First-principles data

According to DFT (PBEsol), Pb6S5Se in C2/m, No. 12 (+3% biaxial strain in the (100) plane) has a longest distance from S to its first shell of neighbours of 3.058 Å and a strain normal to the (100) plane of -2.213 %.

At the DFT (PBEsol) level, ordered In0.5Ga0.5P in P3m1, No. 156 shows a volume of 22.7 Å³ per atom.

According to AM05, LaO3Sc in P3m1, No. 156 has a hole mass (harmonic mean over directions) of 1.944 m_e.

At the PET-OMAD-S (machine-learned potential) level, AlGaInN3 in Cc, No. 9 shows a shear modulus (Hill average) of 85.52 GPa and a Young's modulus (Hill average) of 219.3 GPa.

At the GW (G₀W₀@PBE) level, GeTiO3 in R-3 (-3% biaxial strain in the (0001) plane) shows a calculated band gap of 2.52 eV.

At the PBE0@PBE level, Mo2SSe7W2 in P3m1, No. 156 (-1% biaxial strain in the (0001) plane) shows a calculated band gap of 1.77 eV.

According to MACE-MPA-0 (machine-learned potential), CoCu in Pm-3m, No. 221 has an energy relative to the P-6m2 structure of 136.8 meV/atom.

At the HSE06@PBE level, GaYN2 in P-4m2 shows a calculated smallest direct gap of 2.788 eV.

At the DFT (LDA) level, MgS in P63mc, No. 186 (-2.25% biaxial strain in the (11-20) plane, other dimensions held) shows a hole mass (harmonic mean over directions) of 0.671 m_e, an energy relative to the unstrained cell of 9.662 meV/atom and a mean in-plane stress, positive in tension of -3.116 GPa.

According to DFT (PBE), In in Pm-3m, No. 221 has a density of states within about 0.2 eV of the Fermi level of 0.562 states/eV per atom, a mean Fermi velocity of 12.97 10⁵ m/s, an elastic constant C11 of 79.45 GPa, an elastic constant C12 of 10.30 GPa and an elastic constant C44 of -5.77 GPa.

According to SevenNet-0 (machine-learned potential), Fe2NiPt in Pmmm, No. 47 has a bulk modulus of 131 GPa.

At the DFT (r2SCAN) level, α-Ag3O4V (-1.5% biaxial strain in the (001) plane) (remark: without LO-TO splitting) shows a top optical phonon of 813 cm⁻¹. When unstrained Ag3O4V (C2/c) is measured, the highest zone-centre phonon is 822 cm⁻¹ (powder, 295 K, Raman spectroscopy).

According to DFT (PBEsol), ordered Sn0.125Si0.875 in Cm, No. 8 has a lattice constant a of 13.06 Å, a lattice constant b of 3.933 Å, a lattice constant c of 6.828 Å, a density of 3.032 g/cm³, a mean distance to the nearest neighbour of 2.371 Å and a β of the conventional cell of 99.91 °.

According to mBJ, ordered Ga0.5Al1.5O3 in Pm, No. 6 (remark: doubtful) has a hole mass (harmonic mean over directions) of 2.872 m_e.

At the optB88-vdW level, NiPS3 in C2/m (+3.6% shear strain between [010] and [001]) shows a calculated smallest direct gap of 0.693 eV. Experiment gives unstrained NiPS3 (monoclinic, C2/m) a band gap of 1.6 eV (approximate).

At the PET-OMAD-S (machine-learned potential) level, CHf5N4 in R-3m, No. 166 (-3.6% biaxial strain in the (0001) plane, other dimensions held) shows an energy relative to the unstrained cell of 59.57 meV/atom and a mean in-plane stress, positive in tension of -24.84 GPa.

At the DFT (PBE) level, ordered Cd0.5Zn0.5Te in R3m, No. 160 (+2% biaxial strain in the (0001) plane) shows a hole mass (harmonic mean over directions) of 0.568 m_e, an energy relative to the unstrained cell of 5.570 meV/atom and a mean in-plane stress, positive in tension of 1.347 GPa.

At the DFT (PBEsol) level, AsILuRb in R3m, No. 160 (at 1 GPa) (remark: without LO-TO splitting) shows a top optical phonon of 175 cm⁻¹.

According to r2SCAN+rVV10, As3Cl3Te2W4 in Pm, No. 6 has a density of states within about 0.4 eV of the Fermi level of 0.431 states/eV per atom.

According to GLLB-SC, ordered Mg0.5Zn0.5O in R-3m, No. 166 (-2% biaxial strain in the (0001) plane) has a calculated band gap of 4.74 eV. In the lab, Mg0.5Zn0.5O (alloy) shows a band gap of 4.5 eV (film).

According to DFT (PBE), MgSeO in R3 (on the lattice of MgTeO) has a calculated band gap of 1.29 eV.

At the MACE-MPA-0 (machine-learned potential) level, O6Pb2SnTi in I4mm, No. 107 shows a volume of 14.9 Å³ per atom.

At the DFT (LDA) level, Ge2Sc2Te5 in P-3m1, No. 164 (-3% biaxial strain in the (0001) plane, other dimensions held) (remark: without LO-TO splitting) shows a top optical phonon of 267 cm⁻¹.

According to DFT (PBE), NiAl in P-6m2 (remark: without LO-TO splitting) has a top optical phonon of 358 cm⁻¹.

According to DFT (r2SCAN), Co6CuFe5Pt2 in P4mm, No. 99 has a net moment of 1.87 μB per atom.

At the DFT (PBEsol) level, tetragonal O3SrTi (+3% uniaxial strain along [001]) shows an energy relative to the unstrained cell of 7.990 meV/atom and a uniaxial stress, positive in tension of 7.160 GPa.

According to DFT (PBEsol), Al3AsGaP3 in Cm, No. 8 (-1% biaxial strain in the (001) plane) has a lattice constant a of 12.80 Å, a lattice constant b of 3.861 Å, a lattice constant c of 6.800 Å, a density of 3.191 g/cm³, a mean distance to the nearest neighbour of 2.364 Å and a shortest distance from Al to its first shell of neighbours of 2.355 Å.

According to PW91, a 2D sheet of FeSe (+2% uniaxial strain along a shortest lattice vector, other dimensions held) (remark: doubtful) has a density of states within about 0.2 eV of the Fermi level of 0.688 states/eV per atom.

According to RPBE, As3O14PSi2 in P1, No. 1 (+2% biaxial strain in the (001) plane, other dimensions held) has a hole mass (harmonic mean over directions) of 2.557 m_e.

According to DFT (PBE), MgCdTi2O6 in R3 (+1.2% uniaxial strain along [1-100]) has a hole mass (harmonic mean over directions) of 1.562 m_e, an energy relative to the unstrained cell of 0.971 meV/atom and a uniaxial stress, positive in tension of 2.428 GPa.

At the PET-OMAD-S (machine-learned potential) level, Ta3VO10 in Amm2 (-1.6% biaxial strain in the (001) plane) shows a volume of 16.0 Å³ per atom.

At the GW (G₀W₀@PBE) level, Bi2CaMg2 in P-3m1, No. 164 shows a calculated smallest direct gap of 1.105 eV.